## ordered MgS$_{0.25}$Se$_{0.25}$Te$_{0.5}$ [Aem2]
r2SCAN+rVV10 results
remark: doubtful: it includes the strain energy of another functional's geometry
ΔH$_f$: -1.28 eV per atom

## MgBaF$_2$I$_2$ [Cm]
PBE results
ΔH$_f$: -2.56 eV per atom

## RuBiO$_3$ [P4mm]
rSCAN results
remark: doubtful: it includes the strain energy of another functional's geometry
ΔH$_f$: -0.97 eV per atom

## SrAg4AsBi [R3m]
PBE results
remark: doubtful: it includes the strain energy of another functional's geometry
ΔH$_f$: -0.23 eV per atom

## NaCl-type GaN
PBE results
ΔH$_f$: 0.02 eV per atom
measured: GaN (P63mc): formation enthalpy -160 kJ/mol, or -0.81 eV/atom (298 K, thermochemical tables)

## SiIn [Fm$\bar{3}$m]
PBEsol results
ΔH$_f$: 0.37 eV per atom

## GaIn$_5$P$_2$Sb$_4$ [Cm]
PBE results
ΔH$_f$: -0.13 eV per atom

## TiPbCSn [P3m1]
PBEsol results
ΔH$_f$: 0.74 eV per atom